Simulation summary

SrInO6I [No. 149] by r²SCAN => cell volume per atom 15 Å³/atom
ordered Hg0.2Zn0.8Te [No. 160], at 1 GPa by Stillinger-Weber (force field) => cell volume per atom 29 Å³/atom
ScInPbI6 [No. 149] by OFR2 => cell volume per atom 42 Å³/atom
SrCu2 [I41/amd] by BLYP => cell volume per atom 24 Å³/atom
MgHg3SeTe3 [No. 160] by HSE06 => cell volume per atom 33 Å³/atom
L12 Pt3Ag by HSE06 => cell volume per atom 16 Å³/atom [measured: volume = 14.83 Å³/atom (diffraction)]
In2Ga3P2As3 [No. 44], -1% biaxial strain in the (001) plane by r²SCAN => cell volume per atom 24 Å³/atom
BaLaCuO4 [I4mm], +2% biaxial strain in the (001) plane by HSE06 (remark: doubtful: it relaxed to a cell whose proportions differ from the given one's by over 8%) => cell volume per atom 14 Å³/atom
Rb2Ra2O3 [No. 12] by r²SCAN => cell volume per atom 27 Å³/atom
CdPbO3 [No. 148] by HSE06 => cell volume per atom 14 Å³/atom
BaEu4Y [P4/mmm] by r²SCAN (remark: doubtful: it relaxed to a cell whose proportions differ from the given one's by over 8%) => cell volume per atom 45 Å³/atom
zinc metagermanate ilmenite, +3% biaxial strain in the (11-20) plane by PET-OMat-S (machine-learned potential) => cell volume per atom 11 Å³/atom